According to r2SCAN+rVV10 with independent particles and r2SCAN+rVV10's gap, where absorption reaches 1 per μm, wurtzite ZnTe in P63mc has an E(α = 1 μm⁻¹) of 1.98 eV.

According to r2SCAN, tetragonal Ba2 Cu1 O4 Tl1 in P4/mmm has a crystal density of 6.66 g/cm^3, a decomposition energy (negative if stable) of 95 meV per atom and a cohesive energy of the solid of 4.43 eV atom⁻¹.

According to r2SCAN+rVV10, BiSI in Pmmn has a frequency of the softest optical mode at the Brillouin-zone center of 7 1/cm, a wavenumber of the highest vibrational mode at the Brillouin zone center with TO–LO splitting of 262 1/cm and a mean polar phonon frequency of 7 1/cm.

At the HSE06 level, orthorhombic Cs1 Er1 Te3 Zn1 in Cmcm (remark: 4f levels left out) shows a calculated lowest direct bandgap of 2.11 eV. Experiment gives Cs1 Er1 Te3 Zn1 (Cmcm) a band gap of 2.12 eV (approximate value).

At the r2SCAN level, MgIr4Al3 in Cmmm shows a crystal density of 13.30 g/cm^3, a decomposition energy (negative if stable) of -7 meV per atom, a cohesive energy of the solid of 6.07 eV atom⁻¹ and a N(E<sub>F</sub>) of 0.13 per eV per atom.

According to Boltzmann equation in PET-MAD, on a structure that the potential relaxed and DFT didn't, orthorhombic Ba2 Ge1 O1 Sr1 in Pnma (temperature: 300) has a MLIP-BTE ⟨κ<sub>lat</sub>⟩ at 300 K of 1.29 W/(m K), a lattice thermal conductivity along the most conductive direction at 300 K from the Boltzmann transport equation with a machine-learned potential of 1.45 W/(m K), a lattice thermal conductivity along the least conductive direction at 300 K (BTE, machine-learned potential) of 1.15 W/(m K), an anisotropy factor κ<sub>lat</sub>(max)/κ<sub>lat</sub>(min) at T = 300 K from the BTE with MLIP force constants of 1.26, a mean lattice contribution to the thermal conductivity at 300 K with all elements monoisotopic (Boltzmann equation, machine-learnt potential) of 1.30 W/(m K) and a MLIP-BTE average phonon linewidth normalized by frequency at 300 K of 4.9 %.

At the r2SCAN level, monoclinic Cs2 O7 Sb2 Sr1 in C2/c shows a crystal density of 4.76 g/cm^3 and a cohesive energy of the solid of 4.23 eV atom⁻¹.

At the r2SCAN+rVV10 level, orthorhombic Cl3 Cs1 Sr1 in Cmcm shows an atomic volume of 33.2 Å³ per atom.

At the HSE06 level, Ca2WO5 in P21/c shows a static dielectric constant ε<sub>0</sub> of 23.9.

At the r2SCAN level, trigonal Ca1 Hg2 P2 in P-3m1 shows an enthalpy of formation of -0.42 eV atom⁻¹.

According to rev-vdW-DF2, SnIBr in P21/c has a crystal density of 5.18 g/cm^3 and a decomposition energy (negative if stable) of 20 meV per atom.

According to r2SCAN, La2Pt3Ge5 in Ibam has a frequency of the lowest-lying optical mode of 30 1/cm, a highest Γ-point phonon frequency without LO–TO splitting of 237 1/cm and a ν(La) for oscillation in unison with its own images of 109 1/cm.

According to r2SCAN, of the electrons alone, at long wavelengths, rocksalt-derived Mg<sub>2</sub>NbN<sub>3</sub> in C2/m has a refractive index of 2.890 and a Δn of 0.455.

At the r2SCAN+rVV10 level, trigonal In5 Mo1 Se2 in P-3m1 shows a crystal density of 7.18 g/cm^3, a decomposition energy (negative if stable) of 79 meV per atom, a cohesive energy of the solid of 3.35 eV atom⁻¹ and a N(E<sub>F</sub>) of 0.27 per eV per atom.

At the r2SCAN level, scheelite-type NaBiMo<sub>2</sub>O<sub>8</sub> in I-4 shows a high-frequency dielectric constant of 4.84.

At the a learned potential, at 300 K with vibrations, on a structure that the potential relaxed and DFT didn't level, Tl4Te3 in I-43d shows a MLIP atomic volume at 300 K with phonon contributions of 31.80 Å³ per atom.

According to r2SCAN, tetragonal In1 Ta1 Ti2 in P4/mmm has a net magnetization of 0.00 Bohr magnetons per atom.

At the r2SCAN, of the electrons alone, at long wavelengths level, Zn2(SeO3)Cl2 in Pccn shows a refractive index of 1.769 and a Δn of 0.028. In experiments on it, the refractive index is 1.709 (sophiite, at 589 nm, least principal value).

At the a fit to the RPA's screening (on r2SCAN's bands) level, orthorhombic Cs2 Se4 Te1 in Cmcm shows a range-separation parameter of the model dielectric function of 1.14 Å⁻¹.

At the a calculation of effective masses (r2SCAN on HSE06+D3's structure, without spin-orbit coupling) level, orthorhombic Pd1 S3 Si1 in Pmma shows an effective hole mass m<sub>h</sub>* along the direction of smallest mass of 0.52 m₀, a m<sub>h</sub>* along the heaviest direction of 15.82 m₀, a VB1–VB2 splitting at the VBM of 0.69 eV, a minimum interband spacing to the next-higher band over near-edge electron states of 0.73 eV, a smallest separation ΔE<sub>min</sub> to the next band for near-edge hole states of 0.26 eV and an energy of the lowest opposite-spin conduction state above the conduction band minimum of 0.00 eV.

According to r2SCAN+rVV10, cubic Cl6 Mg1 Ra2 in Fm-3m has an enthalpy of formation of -2.72 eV atom⁻¹.

At the r2SCAN level, hexagonal C1 N1 Ta3 in P6<sub>3</sub>mc shows a net magnetization of 0.00 Bohr magnetons per atom.

At the r2SCAN+rVV10 level, tetragonal Ce1 Ge1 O4 in I4<sub>1</sub>/amd shows a crystal density of 5.69 g/cm^3, a decomposition energy (negative if stable) of 63 meV per atom and a cohesive energy of the solid of 6.07 eV atom⁻¹.

At the HSE06 level, tetragonal Cu1 F1 Se1 Sr1 in P4/nmm shows a calculated E<sub>gap</sub> of 2.58 eV. Measurements on Cu1 F1 Se1 Sr1 (P4/nmm) find an optical gap of 2.8 eV (at an unstated temperature, by optical transmission, on a film).

At the PBEsol level, K2Nb2Si3O12 in P213 shows an atomic volume of 13.9 Å³ per atom.

At the r2SCAN level, BaZr(AsO4)2 in C2/m shows a rigidity modulus of 32 GPa and a modulus of elasticity of 80 GPa.

According to r2SCAN+rVV10, tetragonal Br2 Gd1 O2 Sb1 in P4mm has an atomic volume of 19.6 Å³ per atom.

According to r2SCAN+rVV10, hexagonal Bi1 Hg1 K1 in P6<sub>3</sub>/mmc has an atomic volume of 35.6 Å³ per atom.

According to HSE06+D3, orthorhombic In1 Li1 Se1 in Pnma has a calculated E<sub>gap</sub> of 0.67 eV.

At the r2SCAN level, hexagonal Ba1 Hf1 S3 in P6<sub>3</sub>/mmc shows an enthalpy of formation of -2.08 eV atom⁻¹.

According to r2SCAN, 2H-LiTaS<sub>2</sub> in P6<sub>3</sub>/mmc (remark: without LO-TO splitting) has a highest Γ-point phonon frequency of 465 1/cm.

At the the Bethe-Salpeter equation (on r2SCAN's bands) level, orthorhombic Cs1 O2 Sc1 in Pna2<sub>1</sub> (gap: G0W0) shows a BSE-calculated electron–hole binding energy of the lowest-lying spin-singlet exciton of 0.482 eV, an offset above S<sub>1</sub> of the lowest singlet exciton that is not optically dark of 240 meV and an exciton singlet–triplet splitting of 40.2 meV.